{"formula": "Ba1 O6 Pb1 Ti2", "sg": "Amm2, orthorhombic", "xc": "WC", "calculated smallest direct gap [eV]": 1.740}
{"formula": "Nb1 O5 Ta1", "sg": "Pm, monoclinic", "case": "ε_biax = +2.4% in the (010) plane", "xc": "HSE06@PBE", "calculated smallest direct gap [eV]": 4.572}
{"formula": "alpha-cesium chloride", "sg": "Pm-3m, cubic", "experiment": "band gap = 8.3 eV (CsCl type, mostly low-temperature values)", "xc": "HSE06@PBE", "calculated smallest direct gap [eV]": 6.643}
{"formula": "MgSiN2 (magnesium silicon nitride)", "sg": "P3m1, trigonal", "experiment": "MgSiN2 (Pna21): smallest direct gap = 6.35 eV (film, optical transmittance)", "xc": "PBE+D3(BJ)", "calculated smallest direct gap [eV]": 1.455}
{"formula": "Cs1 F2 Na1", "sg": "R-3m, rhombohedral", "xc": "DFT (PBEsol)", "calculated smallest direct gap [eV]": 5.339}
{"formula": "O4 Si1 Sn1", "sg": "Cmmm, orthorhombic", "xc": "GW (G0W0@PBE)", "calculated smallest direct gap [eV]": 4.139}
{"formula": "Br4 Cu1 Ga1", "case": "nanosheet, biaxial strain ε_∥ = +1%", "xc": "HSE06 hybrid DFT", "calculated smallest direct gap [eV]": 1.918}
{"formula": "Al2 Ga1 In1 O6", "sg": "Cm, monoclinic", "case": "uniaxial strain ε = -3% along [100]", "xc": "DFT (PBE)", "calculated smallest direct gap [eV]": 2.262}
{"formula": "As1 Br1 Zr1", "case": "nanosheet, uniaxial strain of +1.2% in the sheet plane, transverse to the shortest primitive vector", "xc": "PBE0@PBE", "calculated smallest direct gap [eV]": 3.138}
{"formula": "O6 Pb2 Sb1 V1", "sg": "Amm2, orthorhombic", "xc": "AM05", "calculated smallest direct gap [eV]": 1.567}
{"formula": "Ge1 O8 Si1 Zr2", "sg": "I-4, tetragonal", "case": "-3% (001) biaxial strain, out-of-plane dimension fixed", "xc": "DFT (PBE)", "calculated smallest direct gap [eV]": 4.479}
{"formula": "BaLaGaO4", "sg": "I4mm", "case": "-3% uniaxial strain along [001]", "xc": "DFT (PBEsol)", "calculated smallest direct gap [eV]": 3.229}